DFT results

r²SCAN+U predicts that delafossite CuFeO2 (space group R-3m) has a cell volume per atom of 11.4 Å³ per atom. In experiments on it, the volume is 11.41 Å³/atom (diffraction). r²SCAN+rVV10 gives trigonal Mg<sub>3</sub>O<sub>5</sub>Te (space group P-3m1, No. 164) a cell volume per atom of 13.1 Å³ per atom. DFT-r2SCAN gives orthorhombic NiTa<sub>4</sub>H<sub>5</sub> (space group Pbcm, No. 57) a magnetization M of 0.00 μ_B/atom. r²SCAN+U+rVV10 predicts that CoSn2O2F3 (space group Pc) has a cell volume per atom of 14.5 Å³ per atom. DFT-r2SCAN gives monoclinic RuPdYO<sub>5</sub> (space group P2<sub>1</sub>/c, No. 14) a formation energy per atom of -1.81 eV/atom. r²SCAN+rVV10 gives the (21-30) surface of Li3In3Sn5 (space group P63mc) a surface energy σ of 0.63 J/m2. DFT-r2SCAN gives orthorhombic LiO<sub>3</sub> (0 1 3) (space group Imm2, No. 44) (remark: may be polar) a surface energy σ of 0.25 J/m2. DFT-r2SCAN gives orthorhombic PtMg<sub>2</sub>Sr (space group Cmcm, No. 63) a cell volume per atom of 24.9 Å³ per atom.